{"compound": "CdSnSeTe", "space_group": "R-3m", "method": "rev-vdW-DF2", "E_form [eV/atom]": -0.39}
{"compound": "ScRhSi", "space_group": "P-62m", "method": "MS1", "remark": "doubtful: it includes the strain energy of another functional's geometry", "E_form [eV/atom]": -1.06}
{"compound": "Ti2ZrAl6", "space_group": "P6/mmm", "method": "HSE", "remark": "doubtful: it includes the strain energy of another functional's geometry", "E_form [eV/atom]": -0.36}
{"compound": "CdHg2Zn2S5", "space_group": "R3m", "method": "HSE", "E_form [eV/atom]": -0.62}
{"compound": "Sr2N2Cl", "space_group": "C2/c", "method": "GGA-PBEsol", "E_form [eV/atom]": -1.29}
{"compound": "Y2SbTe", "space_group": "R-3m", "method": "r2SCAN-L", "E_form [eV/atom]": -1.43}
{"compound": "CaCdSe2", "space_group": "R-3m", "method": "r²SCAN", "E_form [eV/atom]": -1.46}
{"compound": "silicon disulfide", "space_group": "Fdd2", "method": "GGA-PBEsol", "E_form [eV/atom]": -0.68, "observed": "SiS2 (Ibam): formation enthalpy -250 kJ/mol (298 K, thermochemical tables)"}
{"compound": "WMoSiGe3", "space_group": "Cm", "method": "r²SCAN", "E_form [eV/atom]": -0.07}
{"compound": "PbZnS2", "space_group": "Pmn2_1", "method": "LDA", "E_form [eV/atom]": -0.57}
{"compound": "Y2GeBr2", "space_group": "R-3m", "method": "MS2", "remark": "doubtful: it includes the strain energy of another functional's geometry", "E_form [eV/atom]": -1.61}
{"compound": "Rh2In3", "space_group": "P-3m1", "method": "GGA-PBEsol", "E_form [eV/atom]": -0.37}
{"compound": "Ag2HgZrS2TeSe", "space_group": "P1", "method": "GGA-PBEsol", "E_form [eV/atom]": -0.46}
{"compound": "boron nitride", "space_group": "P-6m2", "method": "r2SCAN+rVV10", "E_form [eV/atom]": -1.41, "observed": "BN (hexagonal, P63/mmc): formation enthalpy -60.2 kcal/mol (298 K, fluorine combustion calorimetry)"}
{"compound": "CaCu2Ge2", "space_group": "I4/mmm", "method": "r²SCAN", "E_form [eV/atom]": -0.41}
{"compound": "Mg3Zn2Sn", "space_group": "P4/mmm", "method": "r²SCAN", "E_form [eV/atom]": -0.06}
{"compound": "SrPtSi3", "space_group": "I4mm", "method": "HSE", "E_form [eV/atom]": -0.69}
{"compound": "AuInPd2", "space_group": "P4mm", "method": "LDA", "remark": "doubtful: it includes the strain energy of another functional's geometry", "E_form [eV/atom]": -0.27}
{"compound": "MgBeO2", "space_group": "Cm", "method": "MS0", "E_form [eV/atom]": -2.74}
{"compound": "CaIn2S3O", "space_group": "Cm", "method": "HSE", "E_form [eV/atom]": -1.29}
{"compound": "Si4Se5SO2", "space_group": "C2", "method": "r2SCAN+D3(BJ)", "remark": "doubtful: it includes the strain energy of another functional's geometry", "E_form [eV/atom]": -1.06}
{"compound": "RuNiGe2", "space_group": "P4/mmm", "method": "r²SCAN", "E_form [eV/atom]": -0.06}
{"compound": "CaN6", "space_group": "Fddd", "method": "TPSS", "remark": "doubtful: it includes the strain energy of another functional's geometry", "E_form [eV/atom]": -0.07, "observed": "formation enthalpy 14.6 kJ/mol"}
{"compound": "RbSr2TaO5", "space_group": "Immm", "method": "r²SCAN", "E_form [eV/atom]": -3.02}
{"compound": "CsBaCO3F", "space_group": "P-6m2", "method": "r²SCAN", "E_form [eV/atom]": -2.60}
{"compound": "Pb4SnS3Se2", "space_group": "I4mm", "method": "PBEsol+SOC", "remark": "doubtful: it includes the strain energy of another functional's geometry", "E_form [eV/atom]": -0.47}
{"compound": "CaCu2SiSe4", "space_group": "I-42m", "method": "SevenNet-0 (machine-learned potential)", "remark": "doubtful: it relaxed to a cell whose proportions differ from the given one's by over 8%", "E_form [eV/atom]": -0.69}
{"compound": "strontium hafnate", "space_group": "R-3", "method": "MS0", "E_form [eV/atom]": -3.52, "observed": "SrHfO3 (monoclinic): formation enthalpy -1827 kJ/mol, or -3.787 eV/atom"}
{"compound": "LiRh2Al", "space_group": "Fm-3m", "method": "RPA@r2SCAN", "E_form [eV/atom]": -0.64}
{"compound": "Ti3MoCN3", "space_group": "R3m", "method": "GGA-PBEsol", "E_form [eV/atom]": -1.38}
{"compound": "La4SnSe2S", "space_group": "I4/mmm", "method": "r2SCAN+D3(BJ)", "E_form [eV/atom]": -2.01}
{"compound": "Pb2ZnSe3", "space_group": "Cc", "method": "r²SCAN", "E_form [eV/atom]": -0.59}